{"compound": "cubic EuF2", "observed": "zone-centre LO phonon 347 cm⁻¹ (fluorite, 298 K)", "method": "PBE+D3", "remark": "the same as without the splitting, since it is a metal in PBE+D3", "highest zone-center phonon frequency with LO-TO splitting [cm-1]": 276}
{"compound": "β-Ga2O3", "space_group": "C2/m", "observed": "shear modulus 88 GPa (β, Voigt average from measured single-crystal stiffnesses), Young's modulus 209.3 GPa (single crystal, resonant ultrasound spectroscopy), Poisson's ratio 0.295 (β, Voigt average from measured single-crystal stiffnesses)", "method": "r2SCAN+D3", "isotropic shear modulus [GPa]": 80.3, "isotropic Young's modulus [GPa]": 210, "isotropic Poisson's ratio": 0.310, "elastic stiffness constant C11 [GPa]": 246, "elastic stiffness constant C12 [GPa]": 127, "elastic stiffness constant C13 [GPa]": 142}